Compound; Space group; System; Method; Calculated band gap [eV]; experiment
SrFe2Se6; #162; under 1 GPa; PBEsol+DMFT; 0.00; -
SrHOCl; #186; -; DD-r²SCANH; 8.43; -
Rb2Cu2TiS4; #132; biaxial ε∥ = -0.5%, (001) plane; WC; 1.58; unstrained Rb2Cu2TiS4 (P42/mcm): band gap = 2.19 eV (optical absorption)
Sn4SSe3; #12; uniaxially strained by -1.6% along [001]; HSE; 0.00; unstrained Sn4SSe3 (alloy, Pnma): band gap = 0.94 eV (300 K)
Au2Pb3; #194; biaxial ε∥ = -0.5%, (0001) plane; vdW-DF; 0.00; -
LiCN; Pnma; +2.4% shear strain between [001] and [010]; r²SCAN0; 8.45; -
Sn4Mg4Te3Se5; #35; -; HSE; 1.11; -
Ga3Sb2; #166; -; GGA-PBEsol; 0.00; -
InAl3BAs5; #160; +2.25% [11-20]/[1-100] shear strain; HSE; 0.16; -
MoCo5; Cmmm; on the lattice of FeCo5; HISS; 0.00; -
C6H8Cl2N2Pd; P2/c; -; HSE; 2.85; -
MgHfO3; #99; -; GGA-PBEsol; 1.98; -
Nb2AlN; #194; biaxial ε∥ = -2.4%, (10-10) plane; HSE; 0.00; -
CaF2; #194; under 8 GPa; DD-RSH-CAM; 12.13; CaF2 (Fm-3m) at ambient pressure: band gap = 12.0 eV
AuAl8; #139; ε_biax = +1.5% in the (100) plane, all other strains zero; GGA-PBEsol; 0.00; -
CuHg2AlTe4; Pmn21; -; mBJ; 0.78; -
HfO2; #60; uniaxially strained by +0.75% along [001]; evGW@r²SCAN; 7.26; unstrained HfO2 (phase not stated): band gap = 5.8 eV (approximate)
La6In3PSe2; #12; -; r²SCAN; 0.00; -
C5H6O2; #14; under 4.5 GPa; DFT-LDA; 2.45; -
Na2AuGaF6; #12; -; HSE; 4.38; -
Ba3Fe2PbO9; #164; -; GGA-PBEsol; 0.00; -
Sn4PbSiN2; P2/m; -; HISS; 0.00; -
LaY2RhPd2Sn3; Amm2; -; DFT-LDA; 0.00; -
W5Co; #65; uniaxial [100] strain of -2.25%, laterally clamped; r²SCAN; 0.00; -